DFT-PBEsol predicts that YLuO3 [P2_1/m] has a computed E_g of 2.36 eV. SCAN predicts that In3NPAs [P3m1] (at 4 GPa) has an electronic DOS in a window of about ±0.2 eV centered on the Fermi energy of 0.098 states/eV per atom. DFT (r2SCAN) predicts that ZnHg2Cd2Te5 [Imm2] has an a of 4.568 Å, a lattice parameter b of 4.572 Å, a lattice parameter c of 32.49 Å, a calculated density of 6.507 g/cc and an average distance from each atom to its closest neighbor of 2.788 Å. hybrid DFT (HSE06) predicts that BaCaMo4O8 [Amm2] has an electronic DOS in a window of about ±0.4 eV centered on the Fermi energy of 0.186 states/eV per atom and a CaMo2O4–BaMo2O4 mixing energy (Cmcm endmembers as reference) of 3.228 meV atom⁻¹. DFT (LDA) predicts that PbCdSnS3 [P3m1] (+1.5% biaxial strain in the (0001) plane) has a strain-induced change in total energy of 2.935 meV atom⁻¹ and an average in-plane stress (σ_xx + σ_yy)/2 (tensile > 0) of 1.439 GPa. GW (G₀W₀@r2SCAN) predicts that SiC (carborundum) [P4_2/mnm] (-2% uniaxial strain along [100]) has a computed direct band gap of 3.797 eV. Measurements on unstrained SiC (3C, F-43m) find a smallest direct gap of 6.0 eV (298 K). r2SCAN+D4 gives Bi3S3O2 [I4/mmm] (+1.6% biaxial strain in the (001) plane) a mean atomic volume of 21.0 Å³/atom. As measured, unstrained Bi3S3O2 (I4/mmm) has a volume of 20.31 Å³/atom (diffraction). hybrid DFT (HSE06) gives ZnSnBaSb2 [Cmc2_1] (at 3 GPa) an electronic DOS in a window of about ±0.2 eV centered on the Fermi energy of 0.107 states/eV per atom. DFT (LDA) gives SrBa3O4 [Pm-3m] (+3% shear strain between [110] and [001]) a strain-induced change in total energy of 2.109 meV atom⁻¹ and a shear stress τ of 1.164 GPa. DFT (r2SCAN) predicts that Zn2Sn2As3Sb [C2] (-0.8% biaxial strain in the (001) plane) (remark: without LO-TO splitting) has an ω_max(Γ) of 234 1/cm. DFT (r2SCAN) gives Mn4PdCo3 [Im-3m] (on the lattice of Co3NiMn4) a frequency of the lowest Γ-point optical mode (negative values denote imaginary frequencies) of 158.2 1/cm. PET-MAD-S 1.6 (machine-learned potential) predicts that CdPbF6 [R-3] has an E_f of -2.26 eV atom⁻¹. DFT-PBEsol gives Cd2InGa3O8 [R-3m] (remark: without LO-TO splitting) an ω_max(Γ) of 656 1/cm. SOGGA gives CdMgO2 [R3m] (remark: without LO-TO splitting) an ω_max(Γ) of 558 1/cm. DD-RSH-CAM gives CaPdF6 [Fm-3m] a computed E_g of 8.96 eV. HISS predicts that Rh2MgCaN2 [Fmmm] has a mean atomic volume of 14.3 Å³/atom. DFT (r2SCAN) gives Zn2Cd2Mg2Te5Se [Pm] a calculated density of 4.964 g/cc, an average distance from each atom to its closest neighbor of 2.671 Å, an a of 7.695 Å, a lattice parameter b of 4.444 Å, a lattice parameter c of 11.26 Å and a β (conventional cell) of 103.1 deg. PET-MAD-S 1.6 (machine-learned potential) gives Pb6SeSTe4 [C2/m] an E_f of -0.57 eV atom⁻¹. Stillinger-Weber (force field) gives 15R-zinc(II) sulfide (-3% uniaxial strain along [1-100]) a mean atomic volume of 19.6 Å³/atom. As measured, unstrained ZnS (15-layer polytype, R3m) has a volume of 19.85 Å³/atom (diffraction). BEEF-vdW gives YLa3O [Pm-3m] an electronic DOS in a window of about ±0.4 eV centered on the Fermi energy of 1.114 states/eV per atom, a VRH shear modulus G of 27.72 GPa, an E_VRH of 70.56 GPa, an elastic constant C11 of 75.63 GPa, an elastic constant C12 of 39.78 GPa and an elastic constant C44 of 37.14 GPa. hybrid DFT (HSE06) gives LiNCO [Cmcm] a computed E_g of 5.92 eV. SCAN gives KNaSe [R-3m] (remark: doubtful: it includes the strain energy of another functional's geometry) an E_f of -0.81 eV atom⁻¹. hybrid DFT (HSE06) predicts that Ca3AuN [Pm-3m] (+1.2% uniaxial strain along [001]) has an electronic DOS in a window of about ±0.2 eV centered on the Fermi energy of 0.441 states/eV per atom, a strain-induced change in total energy of 0.900 meV atom⁻¹ and a uniaxial tensile stress (negative in compression) of 1.068 GPa. DFT-PBEsol predicts that GaNiTi4C2 [P-6m2] has a computed E_g of 0.00 eV. hybrid DFT (HSE06) gives TiSc4O8 [C2/m] (+1.5% biaxial strain in the (010) plane, other dimensions held) a computed E_g of 4.47 eV. DFT (r2SCAN) gives InSc2Y3N6 [Cmmm] an E_f of -1.67 eV atom⁻¹. DFT-PBEsol predicts that HfV3Si2C6 [P3m1] has an E_f of 0.09 eV atom⁻¹. PET-OMat-S (machine-learned potential) gives KRb3BeP2 [R3m] an E_f of -0.35 eV atom⁻¹. SevenNet-0 (machine-learned potential) gives Nb2Mo2V3CrC4 [I4mm] a bulk elastic modulus of 241 GPa. MACE-MPA-0 (machine-learned potential) gives MgScGa2 [P4/mmm] a bulk elastic modulus of 69 GPa. PBEsol+D3(BJ) gives MgCaSrTe3 [C2/c] a mean atomic volume of 29.9 Å³/atom. DFT-PBEsol gives Tl2MgSe4 [P-42m] (on the lattice of MgIn2Se4) a computed direct band gap of 0.265 eV.